First-principles data

calcium selenide (CaSe) (P6$_{3}$/mmc, #194) | DD-r2SCANH | calculated minimum direct band gap: 4.222 eV; vs observed: CaSe (Fm-3m): smallest direct gap = 4.9 eV
Ag$_{4}$TeS$_{7}$ (P1, #1) | DFT-LDA | calculated bandgap energy: 1.09 eV
AlB2-type zirconium diboride, +2.25% shear strain between [11-20] and [1-100] | SOGGA | density of states N(E) averaged over approximately E$_{F}$ ± 0.2 eV: 0.102 states/eV per atom | strain-induced change in total energy: 4.378 meV per atom | shear stress: 6.173 GPa
Ga3Al3P2Sb4 (P3m1) | r²SCAN (remark: without LO-TO splitting) | ω$_{max}$(Γ): 423 cm-1
In$_{4}$ZnP$_{4}$S (R3m, #160) | HSE | density: 4.569 g/cm3 | average nearest-neighbor distance: 2.488 angstrom | unit-cell parameter a: 4.130 angstrom | lattice parameter c: 50.25 angstrom | ⟨d$_{NN}$⟩ (In site, 4-fold coordination): 2.538 angstrom
Mo3S3Se2Te (P3m1), -0.8% uniaxial strain along [1-100] | HSE06+D3(BJ) | cell volume per atom: 18.2 Å³ per atom
NbSi$_{5}$C$_{6}$ (P3m1, #156) | r²SCAN | density of states N(E) averaged over approximately E$_{F}$ ± 0.4 eV: 0.213 states/eV per atom
copper aluminum diselenide (CuAlSe$_{2}$) (P4$_{2}$/m, #84) | HSE06+D3(BJ) | calculated minimum direct band gap: 3.961 eV; vs observed: CuAlSe2 (chalcopyrite, I-42d): band gap = 2.7 eV (298 K)
Cu$_{4}$Ti$_{3}$ (I4/mmm, #139), -1% biaxial strain in the (001) plane | r2SCAN+D3(BJ)-ATM | net magnetization: 0.07 μB per atom
Al2ZrO5 (Cmcm), +1% biaxial strain in the (001) plane, other dimensions held | rev-vdW-DF2 | calculated bandgap energy: 4.73 eV
4H-silicon carbide, +3% shear strain between [0001] and [1-100] | HSE (remark: without LO-TO splitting) | ω$_{max}$(Γ): 942 cm-1; vs observed: unstrained SiC (3-layer polytype, F-43m): highest zone-centre phonon = 795 cm⁻¹ (Raman)
trimanganese silicide (Mn$_{3}$Si) (Fm-3m, #225) | r²SCAN | cell volume per atom: 10.8 Å³ per atom; vs observed: volume = 11.67 Å³/atom (diffraction)